crystal & space group & case & experimental value & theory & remark & result \\
\hline
PbGeO3 & R3c & neutral vacancy on the Ge sublattice, 30-atom simulation cell & PbGeO3 (phase not stated): optical gap 3.94 eV (powder, nanostructure, flower-like microstructures of nanorods 100-300 nm wide, optical absorption edge) & DFT-LDA & - & theoretical max. energy gap near EF 0.360 eV; theoretical HOMO-LUMO energy gap ΔEHL 0.000 eV \\
YInSc2Ga2N6 & C2 & - & - & DFT (PBE) & - & lattice parameter along the a axis 5.628 Å; lattice parameter b 9.605 Å; lattice constant c 5.624 Å; density ρ 6.041 g/cm^3; average nearest-neighbor distance 2.186 Å; average distance between Ga and its 6 nearest neighbours 2.235 Å \\
TaW2 & P-3m1 & (10-10) surface plane, slab thickness = 11.8 Å & - & DFT (PBE) & - & mean density of states in a window of roughly ±0.2 eV centred on EF 0.673 states/eV per atom \\
Lu & P63/mmc & (0001) surface plane, slab thickness = 13.4 Å & - & DFT (PBE) & doubtful: the cell isn't fully relaxed & mean density of states in a window of roughly ±0.2 eV centred on EF 2.309 states/eV per atom \\
ordered Cd0.5Mg0.5Al0.5Ga1.5O4 & R3m & - & - & DFT (PBEsol) & - & ΔHf -2.2 eV atom⁻¹ \\
spinel MgSc2Se4 & Fd-3m & - & band gap 2.3 eV (powder, optical absorption) & DFT-LDA & - & theoretical VBM–CBM gap 0.9 eV \\
diamond-cubic Ge & - & neutral single vacancy, 32-atom simulation cell & - & DFT (PBE) & - & max. atomic spin moment ms 0.000 μ_B \\
GaAl2AsSb2 & Imm2 & - & - & r2SCAN+D3(BJ) & - & electron band mass 0.17 m_0 \\
ordered YSc2Al0.5Ga0.5N4 & Cmmm & - & - & PET-OMAD-S (machine-learned potential) & - & Debye temperature (elastic) 724.1 K \\
θ-CuGa2 & P4/mmm & - & a = 2.83, c = 5.84 Å (tetragonal, cell with 3 atoms) & DFT (r2SCAN) & - & lattice parameter along the a axis 2.823 Å; lattice constant c 5.724 Å \\
zircon-type BTaO4 & - & Si on the B site, sublattice concentration 1/6 & - & DFT (PBEsol) & doubtful & M_tot per cell 1 μ_B \\
rutile-type SiO2 & - & (001) surface plane, slab thickness = 8.1 Å & SiO2 (amorphous): electron affinity 0.9 eV (300 K, approximate) & DFT (PBE) & - & E_vac − E_CBM 4.4 eV \\
Sb2S3 & - & I on the S site (6-fold site) in a sheet, doped with 16.7% iodine, biaxially strained in-plane by -0.5% & - & rSCAN & doubtful: the moment doesn't fit the electron count, so bands are partly filled on this k-mesh & theoretical max. energy gap near EF 0.354 eV; theoretical HOMO-LUMO energy gap ΔEHL 0.000 eV \\
half-Heusler ScAuSn & - & Bi on the Sn site, sublattice concentration 1/8 & - & SevenNet-l3i5 (machine-learned potential) & - & energy of substitution 0.3 eV \\
BiSbBr6 & R3 & Pb on the Bi site, sublattice concentration 1/4 & - & PET-OMat-S+D3(BJ) (machine-learned potential) & - & energy of substitution 0.1 eV \\
LaCuOS & P4/nmm & - & volume 17.00 Å³/atom (diffraction) & DFT (PBEsol) & - & volume per atom 16 A^3/atom \\